Calculated properties

## YInAlN₃ (P2₁), neutral aluminum-on-yttrium antisite defect, 36-site supercell
GW (G₀W₀@HSE06) results
calculated max. energy gap near EF: 3.140 eV
calculated HOMO-LUMO energy gap ΔEHL: 3.140 eV

## In2GaAl3P6 (P3m1), Hf substituting for In (site 1 of 2), 1 in 6
B3PW91 results
remark: doubtful: the run may have ended in a false, metastable or unconverged electronic or spin state
calculated max. energy gap near EF: 1.076 eV
total magnetic moment per cell: 1 Bohr magnetons
maximum site-projected spin moment: 0.307 Bohr magnetons

## MgCu₂SiS₄ (Pmn2₁), magnesium-site silver, site fraction 1/4
OFR2 results
calculated max. energy gap near EF: 1.883 eV
calculated HOMO-LUMO energy gap ΔEHL: 0.000 eV
experiment: undoped MgCu2SiS4 (Pmn21): optical gap = 3.2 eV (at an unstated temperature, by diffuse reflectance)

## Mg₂InSbN₄ (Pmn2₁), antimony-site germanium, site fraction 1/4
PBEsol results
remark: doubtful: the moment doesn't fit the electron count, so bands are partly filled on this k-mesh
calculated max. energy gap near EF: 1.158 eV
calculated HOMO-LUMO energy gap ΔEHL: 0.000 eV

## MgZn₅Se₂Te₄ (P3m1), neutral zinc-site vacancy (site 2 of 5), 36-site supercell
TM results
calculated max. energy gap near EF: 0.817 eV
calculated HOMO-LUMO energy gap ΔEHL: 0.000 eV

## CdZn₂Se₃, 2D sheet
r2SCAN results
calculated max. energy gap near EF: 2.518 eV
calculated HOMO-LUMO energy gap ΔEHL: 2.518 eV

## Mg3Al2Se6 (R3)
DD-r2SCANH results
calculated max. energy gap near EF: 3.820 eV
calculated HOMO-LUMO energy gap ΔEHL: 3.820 eV

## Rb₂As₃ (Fmmm), neutral rubidium-site vacancy (10-fold site), 30-site supercell
HSE06 results
calculated max. energy gap near EF: 0.829 eV
calculated HOMO-LUMO energy gap ΔEHL: 0.000 eV

## Mg₆VZnO₈ (P4/mmm)
B1WC results
calculated max. energy gap near EF: 1.818 eV
calculated HOMO-LUMO energy gap ΔEHL: 1.284 eV
maximum site-projected spin moment: 2.603 Bohr magnetons

## K₂SrNiN₆O₁₂ (Fm3̄), neutral nitrogen-site vacancy, 44-site supercell
r2SCAN results
calculated max. energy gap near EF: 1.243 eV
calculated HOMO-LUMO energy gap ΔEHL: 1.243 eV

## Ag₂SiS₃ (Cmc2₁), silicon-site tin, site fraction 1/6
LDA results
calculated max. energy gap near EF: 0.738 eV
calculated HOMO-LUMO energy gap ΔEHL: 0.738 eV

## CsNaSb (I4/mmm)
B3LYP results
remark: doubtful
calculated max. energy gap near EF: 0.878 eV
calculated HOMO-LUMO energy gap ΔEHL: 0.878 eV